{"compound": "Ti6W5Al", "space_group": "Immm", "system": "+1.5% [100] uniaxial strain", "method": "r²SCAN", "lattice constant a [Å]": 4.615, "cell length b [Å]": 6.285, "unit-cell parameter c [Å]": 13.32, "ρ [g cm⁻³]": 10.60, "average nearest-neighbor distance ⟨dNN⟩ [Å]": 2.670, "min. Al–1NN distance [Å]": 2.805}
{"compound": "Ti2S2SeTe", "space_group": "Cm", "system": "under an applied pressure of 1 GPa", "method": "rev-vdW-DF2", "lattice constant a [Å]": 13.46, "cell length b [Å]": 3.447, "unit-cell parameter c [Å]": 6.062, "ρ [g cm⁻³]": 4.813, "average nearest-neighbor distance ⟨dNN⟩ [Å]": 2.484, "average distance from the Ti site to its 6 nearest neighbors [Å]": 2.536}
{"compound": "TiPdGe", "space_group": "P-62m", "system": "+0.8% [0001] uniaxial strain", "method": "r²SCAN", "lattice constant a [Å]": 6.574, "unit-cell parameter c [Å]": 3.746, "ρ [g cm⁻³]": 8.062, "average nearest-neighbor distance ⟨dNN⟩ [Å]": 2.560, "min. Ti–1NN distance [Å]": 2.714, "longest center-to-vertex distance in the Ti coordination polyhedron [Å]": 3.025, "lab value": "unstrained TiPdGe (P-62m): a = 6.603, c = 3.7 Å (X-ray diffraction)"}
{"compound": "HfPd7", "space_group": "Fm-3m", "system": "at 3 GPa", "method": "r²SCAN", "lattice constant a [Å]": 7.858, "ρ [g cm⁻³]": 12.64, "average nearest-neighbor distance ⟨dNN⟩ [Å]": 2.778, "min. Hf–1NN distance [Å]": 2.778, "longest center-to-vertex distance in the Hf coordination polyhedron [Å]": 2.778, "volume change [%]": -1.513}
{"compound": "C4H6O2Se2", "space_group": "P-1", "method": "r²SCAN+D3(BJ)", "remark": "doubtful: two programs disagree under rVV10", "lattice constant a [Å]": 5.517}
{"compound": "Ti4GeN2", "space_group": "Cmcm", "system": "+1.5% [100] uniaxial strain", "method": "r²SCAN", "lattice constant a [Å]": 3.237, "cell length b [Å]": 10.15, "unit-cell parameter c [Å]": 10.59, "ρ [g cm⁻³]": 5.576, "average nearest-neighbor distance ⟨dNN⟩ [Å]": 2.150, "min. Ti–1NN distance [Å]": 2.060}
{"compound": "CoPtNi4Si6", "space_group": "Pmm2", "method": "PBEsol", "lattice constant a [Å]": 3.072, "cell length b [Å]": 3.227, "unit-cell parameter c [Å]": 14.25, "ρ [g cm⁻³]": 7.725, "average nearest-neighbor distance ⟨dNN⟩ [Å]": 2.309}
{"compound": "C2N4O4S3", "space_group": "C2/c", "system": "-2% biaxial strain in the (001) plane", "method": "HSE06+D3", "lattice constant a [Å]": 14.11, "cell length b [Å]": 8.284, "unit-cell parameter c [Å]": 8.603, "ρ [g cm⁻³]": 2.005, "average nearest-neighbor distance ⟨dNN⟩ [Å]": 1.370, "min. N–1NN distance [Å]": 1.218, "lab value": "C2N4O4S3 (C2/c): b = 8.436 Å (single crystal, 293 K, single-crystal X-ray diffraction, on the paper's own axes)"}
{"compound": "B20-type manganese monogermanide", "system": "ε_biax = +1% in the (111) plane", "method": "PBEsol", "lattice constant a [Å]": 4.700, "ρ [g cm⁻³]": 8.165, "average nearest-neighbor distance ⟨dNN⟩ [Å]": 2.393, "min. Ge–1NN distance [Å]": 2.373, "longest center-to-vertex distance in the Ge coordination polyhedron [Å]": 2.930, "lattice strain Δd/d0 of the (111) planes [%]": -0.783, "lab value": "unstrained MnGe (B20 (FeSi type), P213): a = 4.795 Å (X-ray powder diffraction)"}
{"compound": "Mg2InSbO6", "space_group": "R3", "system": "+2% [0001] uniaxial strain", "method": "HSE06", "lattice constant a [Å]": 5.217, "unit-cell parameter c [Å]": 14.38, "ρ [g cm⁻³]": 5.602, "average nearest-neighbor distance ⟨dNN⟩ [Å]": 2.016, "min. In–1NN distance [Å]": 2.107, "longest center-to-vertex distance in the In coordination polyhedron [Å]": 2.271, "lab value": "unstrained Mg2InSbO6 (rhombohedral Mg3TeO6 type, R-3): density = 5.43 g/cm³ (X-ray density)"}
{"compound": "silver thioarsenate", "space_group": "Pmn21", "system": "ε_biax = +2% in the (100) plane", "method": "HSE06", "lattice constant a [Å]": 7.739, "cell length b [Å]": 7.130, "unit-cell parameter c [Å]": 6.789, "ρ [g cm⁻³]": 4.670, "average nearest-neighbor distance ⟨dNN⟩ [Å]": 2.331, "min. Ag–1NN distance [Å]": 2.567, "lab value": "Ag3AsS4 (Pmn21): a = 7.801, b = 6.973, c = 6.567 Å (diffraction, on the paper's own axes)"}
{"compound": "Zr8Co2N", "space_group": "C2/m", "system": "-1.2% uniaxial strain along [010]", "method": "r²SCAN", "lattice constant a [Å]": 16.05, "cell length b [Å]": 3.254, "unit-cell parameter c [Å]": 7.961, "ρ [g cm⁻³]": 6.919, "average nearest-neighbor distance ⟨dNN⟩ [Å]": 2.446, "min. Zr–1NN distance [Å]": 2.230}
{"compound": "Sc4Bi3Te", "space_group": "Cmmm", "method": "PBEsol", "lattice constant a [Å]": 8.349, "cell length b [Å]": 11.81, "unit-cell parameter c [Å]": 4.175, "ρ [g cm⁻³]": 7.539, "average nearest-neighbor distance ⟨dNN⟩ [Å]": 2.950}
{"compound": "Ho4Mn4In7", "space_group": "I4/mmm", "method": "PBE", "lattice constant a [Å]": 15.10, "unit-cell parameter c [Å]": 5.973}
{"compound": "LaRu2Zn2C", "space_group": "P4/mmm", "method": "r²SCAN", "lattice constant a [Å]": 4.111, "unit-cell parameter c [Å]": 5.610, "ρ [g cm⁻³]": 8.473, "average nearest-neighbor distance ⟨dNN⟩ [Å]": 2.336}
{"compound": "Ag2GeSiTe4", "space_group": "Fmm2", "method": "r²SCAN", "lattice constant a [Å]": 8.274, "cell length b [Å]": 9.848, "unit-cell parameter c [Å]": 12.07, "ρ [g cm⁻³]": 5.585, "average nearest-neighbor distance ⟨dNN⟩ [Å]": 2.634}